Simulation summary

crystal  space group  system  method  remark  result  expt.
Cu3Ti-type Cu3Sn  -  -  DFT-PBEsol  -  volume 13.8 Å³ per atom  volume = 14.05 Å³/atom (diffraction)
MnSeF  P3m1  +2.25% shear strain between [11-20] and [1-100]  hybrid DFT (HSE06)  -  computed band gap 0.00 eV  -
K2CaCdSb2  P-4m2  +2.4% uniaxial strain along [100]  DFT (r2SCAN)  -  computed band gap 1.04 eV  -
Cu2HgPbTe4  I-42m  -  rev-vdW-DF2  -  computed band gap 0.00 eV  -
AuMgSr2  R3m  -  DFT (r2SCAN)  -  density of states within about 0.2 eV of the Fermi level 0.696 states/eV per atom; mean Fermi velocity 4.921 10⁵ m/s; Drude plasma energy (mean over directions) 4.043 eV; Drude plasma energy (in the basal plane) 4.117 eV; Drude plasma energy (along c) 3.889 eV; resistivity times mean free path, ρλ (mean over directions) 18.77 10⁻¹⁶ Ω m²  -
ZrS2  P63mc  -3% biaxial strain in the (0001) plane  rev-vdW-DF2  without LO-TO splitting  top optical phonon 362 cm⁻¹  unstrained ZrS2 (1T trigonal (phase I), P-3m1): highest zone-centre phonon = 332.7 cm⁻¹ (powder, Raman scattering)
AuIn3Ni4  P4/mmm  -  DFT-PBEsol  -  energy of formation -0.12 eV per atom  -
GaRhSr  P4/nmm  -  hybrid DFT (HSE06)  -  lowest optical phonon at the zone centre (negative if imaginary) 91.82 cm⁻¹  -
CaRuCuSi2  I-4m2  -  DFT-PBEsol  -  energy of formation -0.54 eV per atom  -
HfPtS2Se2  C2/m  -  rVV10  without LO-TO splitting  top optical phonon 315 cm⁻¹  -
Cu2MgSe4Si  Pmn2_1  +1.2% uniaxial strain parallel to [010]  r2SCAN+D3(BJ)-ATM  -  energy relative to the unstrained cell 0.659 meV/atom; uniaxial stress, positive in tension 0.815 GPa  -
AlAs2Na3  Ibam  -  DFT (r2SCAN)  -  energy of formation -0.66 eV per atom  -
ordered Mg0.25Hg0.75Se0.25Te0.5S0.25  Pm  constrained to the MgCd3SeTe2S lattice  TASK  doubtful: the gap is so narrow that the bands may be crossed or inverted  computed smallest direct gap 0.107 eV  -
B2Ru2Y  I4/mmm  -  hybrid DFT (HSE06)  -  volume 14.7 Å³ per atom  -
AuSbTe  C2/c  -  DFT-PBEsol  -  energy of formation -0.12 eV per atom  -
ordered BeCl1.5I0.5  Cm  -  r2SCAN+D3(BJ)  -  lowest optical phonon at the zone centre (negative if imaginary) 53.05 cm⁻¹  -
ordered Al0.4In0.2Ga0.4As  Cm  (010) in-plane biaxial strain of -2.4%  DFT-PBEsol  -  lowest optical phonon at the zone centre (negative if imaginary) 50.47 cm⁻¹  -
Al3N2P  I-4m2  -  DFT (r2SCAN)  -  volume 13.2 Å³ per atom  -
CaHfPt2  P4/mmm  constrained to the CaHfNi2 lattice  DFT-PBEsol  -  resistivity times mean free path, ρλ (in the basal plane) 10.44 10⁻¹⁶ Ω m²; resistivity times mean free path, ρλ (along c) 9.458 10⁻¹⁶ Ω m²  -
ordered In0.5Al0.5BP2  Pmm2  -  hybrid DFT (HSE06)  -  lowest optical phonon at the zone centre (negative if imaginary) 95.33 cm⁻¹  -
BeCdSe2  P-4m2  -  WC  -  computed band gap 1.45 eV  -
ordered Mg0.5Zn0.5Se  R3m  P = 6 GPa  DFT (r2SCAN)  -  volume 22.4 Å³ per atom  -
Ba2H2Se  I4/mmm  +1% (100) biaxial strain, out-of-plane dimension fixed  hybrid DFT (HSE06)  -  mean distance to the nearest neighbour 2.821 Å; shortest distance from Ba to its first shell of neighbours 2.646 Å; longest distance from Ba to its first shell of neighbours 2.655 Å  -
Ba3Hf2O7  I4/mmm  -0.75% biaxial strain in the (100) plane  GW (G₀W₀@r2SCAN)  -  computed band gap 5.06 eV  -
Mn4ScTi  F-43m  (111) in-plane biaxial strain of -1%  PET-OMat-S (machine-learned potential)  without LO-TO splitting  top optical phonon 352 cm⁻¹  -
CdTi5  P-6m2  P = 10 GPa  DFT-PBEsol  without LO-TO splitting  top optical phonon 286 cm⁻¹  -
MgSO4 (magnesium sulfate)  I4_1/amd  -  DFT (r2SCAN)  -  elastic constant C33 277.0 GPa; elastic constant C44 60.44 GPa; Poisson's ratio (Hill average) 0.281; longitudinal speed of sound in a polycrystal 7.278 km/s; transverse speed of sound in a polycrystal 4.016 km/s; elastic Debye temperature 617.3 K  -
Ag3Te2  P4mm  -  SevenNet-0 (machine-learned potential)  -  elastic constant C44 2.78 GPa; Poisson's ratio (Hill average) 0.432; longitudinal speed of sound in a polycrystal 2.607 km/s; transverse speed of sound in a polycrystal 0.903 km/s; elastic Debye temperature 103.9 K  -
HfLu3Pd4  Cm  +0.8% uniaxial strain parallel to [001]  DFT-PBEsol  without LO-TO splitting  top optical phonon 165 cm⁻¹  -
FeLuNO  P4/mmm  -  DFT (r2SCAN)  without LO-TO splitting  top optical phonon 556 cm⁻¹  -
AgPd6Pt2  Immm  -  DFT-PBEsol  -  density of states within about 0.4 eV of the Fermi level 1.515 states/eV per atom; shear modulus (Hill average) 66.28 GPa; Young's modulus (Hill average) 180.0 GPa; highest zone-centre vibration of the computed cell 199.5 cm⁻¹; energy of mixing from Pt8Ag and Pd8Ag in the I4/mmm structure -17.50 meV/atom; Poisson's ratio (Hill average) 0.358  -
cubic cadmium peroxide  Pa-3  (110) in-plane biaxial strain of -2.4%  r2SCANh+SOC  -  computed band gap 2.81 eV  -